First-principles data

Compound; Symmetry; Case; Theory; Remark; Result; experiment
Ag3Sb; Pm-3m, No. 221; -; PW91; -; density of states within about 0.2 eV of the Fermi energy 0.288 states/eV per atom; -
Y6ScInN8; C2/m, No. 12; -; LDA; doubtful: it includes the strain energy of another functional's geometry; formation energy per atom -2.05 eV atom⁻¹; -
Sr2ZrHfO6; P4mm, No. 99; -; PBE; without LO-TO splitting; top zone-centre optical mode 755 cm-1; -
La2MnHfO6; P4/mmm, No. 123; pressure: 1.5 GPa; PBEsol; -; "density of states within about 0.2 eV of the Fermi energy 0.379 states/eV per atom; spin polarization near the Fermi level -50.21 %; largest local magnetic moment (spin contribution) 2.270 μ_B"; -
Ga7Te10; R32, No. 155; pressure: 6 GPa; r²SCAN; -; "length of lattice vector a 13.71 Å; cell parameter along the c axis 17.29 Å; mass per unit volume 6.248 g/cm3; average nearest-neighbour interatomic distance 2.549 Å; shortest bond length from Te to its first coordination sphere 2.528 Å; distance from tellurium to the furthest atom in its first coordination sphere 2.629 Å"; Ga7Te10 (R32) at ambient pressure: a = 14.323, c = 17.855 Å (diffraction)
GaBP2; P3m1, No. 156; biaxially strained by +2% in the (0001) plane; SevenNet-0 (machine-learned potential); -; volume 16.1 Å³/atom; -
Si4C3Ge; Pmm2, No. 25; pressure: 2 GPa; rev-vdW-DF2; -; volume 13.4 Å³/atom; -
GeTiO4; Cmmm, No. 65; -; PBE; -; "mass per unit volume 5.022 g/cm3; average nearest-neighbour interatomic distance 1.924 Å; length of lattice vector a 6.458 Å; unit-cell parameter b 6.488 Å; cell parameter along the c axis 2.911 Å; average Ge-site bond length (6 nearest neighbors) 1.920 Å"; -